[PBEsol] hafnium nitride (Hf4N3) in R3m, #160, substitutional boron on the nitrogen site (site 1 of 3), 8.33% B doping (remark: doubtful: the average over energy may be far from the value at the Fermi level itself, and can even change the other way): density of states within about 0.4 eV of the Fermi energy = 0.446 states/eV per atom
[PBEsol] molybdenum nickel phosphide (MoNiP) in P-62m, #189, neutral molybdenum vacancy, supercell size: 27 atoms, reference: pure elements: defect formation enthalpy ΔH_f = 0.77 eV
[LDA] intermetallic Mn3Sn in P63/mmc, #194: maximum local spin moment = 1.686 Bohr magnetons [measured: ordered moment = 3 μB (hexagonal, AB-stacked breathing kagome, for Mn, neutron diffraction)]
[PBEsol] intermetallic Cu2Zn in I4/mmm, #139, (1 0 0) surface plane, 5.3 Å slab: density of states within about 0.2 eV of the Fermi energy = 0.322 states/eV per atom
[MEAM (force field)] intermetallic CoCu in C2/m, #12: atomic volume = 11.6 Å³/atom
[r2SCAN] lanthanum orthotantalate (LaTaO4) in P2/c, #13, (0 1 0) surface plane, 17.0 Å slab: γ_surf = 0.71 J/m^2
[r2SCAN] GeSi3 in P-4m2, #115, substitutional phosphorus on the silicon site (next to 4 Si), 1 out of 24: energy of substitution = 0.42 eV
[PBE] tungsten molybdenum sulfide (W2MoS6), sheet: computed largest energy gap near the Fermi level = 1.696 eV, computed electronic gap between occupied and empty levels = 1.696 eV
[PBE] diantimony tritelluride (Sb2Te3), substitutional silicon on the antimony site in a sheet, 12.5% Si doping (remark: doubtful): total magnetic moment per cell = 0.326 Bohr magnetons, maximum local spin moment = 0.031 Bohr magnetons
[PBE] iron tantalum nitride (FeTaN2) in P-6m2, #187, (11-20) surface plane, 7.4 Å slab: density of states within about 0.2 eV of the Fermi energy = 0.557 states/eV per atom, spin polarization near the Fermi level = -23.58 %, maximum local spin moment = 3.138 Bohr magnetons
[PBEsol] Th2AsPTe2 in P-4m2, #115: density of states within about 0.4 eV of the Fermi energy = 0.283 states/eV per atom, G_VRH = 40.12 GPa, E_Hill = 104.1 GPa, ΔH_mix relative to ThAsTe (P4/nmm) and ThPTe (P4/nmm) = 5.798 meV/atom, Poisson's ratio (Voigt–Reuss–Hill average) = 0.298, aggregate compressional wave velocity V_P = 3.974 km/s
[revTPSS] SnZn2SiN4 in Pc, #7: direction-averaged hole mass m_h (harmonic mean) = 0.891 m₀
[PET-OMAD-S (machine-learned potential)] MgCaC2N4 in C2/m, #12: G_VRH = 23.44 GPa, E_Hill = 64.40 GPa
[PBEsol] HfZr3TiN5 in Imm2: density of states within about 0.4 eV of the Fermi energy = 0.353 states/eV per atom, ΔH_mix relative to HfZr4N5 (Immm) and HfTi4N5 (Immm) = 23.78 meV/atom
[r2SCAN] intermetallic Au2AgSn in Cmcm, #63, (0 0 1) surface plane, 12.3 Å slab (remark: doubtful: it includes the strain energy of another functional's geometry): γ_surf = 0.52 J/m^2
[r2SCAN+rVV10] AgP2BiSe6 in R-3, sheet, 1 layer: computed minimum direct energy gap = 1.857 eV [measured: bulk AgP2BiSe6 (R-3): smallest direct gap = 1.67 eV (20 K, micro-thermoreflectance)]
[PBE] indium gallium antimonide (InGaSb2) in P3m1, #156: a-axis length = 4.533 Å, c-axis lattice parameter = 7.476 Å
[HSE06@PBE] Pb2SSe in P4/mmm, #123, (1 1 0) surface plane, 9.0 Å slab: E_vac − E_VBM = 4.72 eV
[PET-OMAD-S (machine-learned potential)] MoWSe2Te2 in P-6m2, #187, neutral tellurium antisite on the selenium site, supercell size: 24 atoms, reference: pure elements (remark: doubtful: it includes the strain energy of another functional's geometry): defect formation enthalpy ΔH_f = 0.58 eV
[PBEsol] barium strontium zinc arsenide (BaSrZnAs2) in P3m1, #156, (11-20) surface plane, 4.4 Å slab: nearest-neighbor distance averaged over all atoms = 2.719 Å, height difference between the highest and lowest nuclei in the film = 2.953 Å, minimum nearest-neighbour distance = 2.513 Å
[r2SCAN+D3(BJ)] bismuth tellurium iodide (BiTeI) in P63mc, #186, substitutional selenium on the iodine site, 1 out of 8 (remark: doubtful: the moment doesn't fit the electron count, so bands are partly filled on this k-mesh): total magnetic moment per cell = 0.891 Bohr magnetons, maximum local spin moment = 0.212 Bohr magnetons
[PBEsol] bismuth orthoniobate (BiNbO4) in I41/amd, #141: elastic stiffness coefficient c33 = 239.6 GPa, elastic stiffness coefficient c44 = 25.78 GPa, highest zone-center phonon frequency of the computed cell = 865.8 cm^-1, Poisson's ratio (Voigt–Reuss–Hill average) = 0.373, aggregate compressional wave velocity V_P = 5.069 km/s, shear sound speed (polycrystalline) = 2.281 km/s
[PBEsol] bismuth antimonide (BiSb) in P2/c, #13, (0 0 1) surface plane, 6.4 Å slab: computed energy gap = 0.00 eV
[PBEsol] Al2CTe in R3m, #160, substitutional silicon on the aluminum site (4-fold site), 1 out of 32: a-axis length = 3.621 Å, c-axis lattice parameter = 19.95 Å, average distance from the dopant site to its nearest neighbor = 1.821 Å, change in average atomic volume = 0.001 %
[HSE06] cobalt iridium chloride (CoIrCl6) in C2, #5: computed energy gap = 2.27 eV
[LDA] tantalum monophosphide (TaP) in I41md, #109, substitutional vanadium on the tantalum site, 1 out of 18: computed electronic gap between occupied and empty levels = 0.000 eV
[PET-OMat-S (machine-learned potential)] wurtzite zinc telluride in P63mc, #186: atomic volume = 29.6 Å³/atom [measured: volume = 27.59 Å³/atom (diffraction)]
[PBE] zinc silicon nitride (ZnSiN2) in R3m, #160: atomic volume = 10.8 Å³/atom
[r2SCAN+D3(BJ)] Al2SeS in R3m, sheet, 3 layers: computed minimum direct energy gap = 2.855 eV
[LDA] InGa3Se3S in P3m1, I substituting for Se (site 1 of 3), 1 in 12 (remark: doubtful: it includes the strain energy of another functional's geometry): energy of substitution = 1.00 eV
[r2SCAN] tantalum tungsten silicide (TaWSi4) in Cmmm, #65, neutral silicon vacancy (next to 5 Si, 3 Ta and 2 W), calculated in a cell of 36 atoms: mean radial displacement of the defect's first coordination shell (positive outward) = 0.007 Å, greatest distance moved by any host atom = 0.086 Å
[PET-OMat-S (machine-learned potential)] tin lead telluride (SnPb3Te4) in Pm-3m, #221, neutral lead antisite on the tin site, supercell size: 32 atoms, reference: pure elements: defect formation enthalpy ΔH_f = -0.27 eV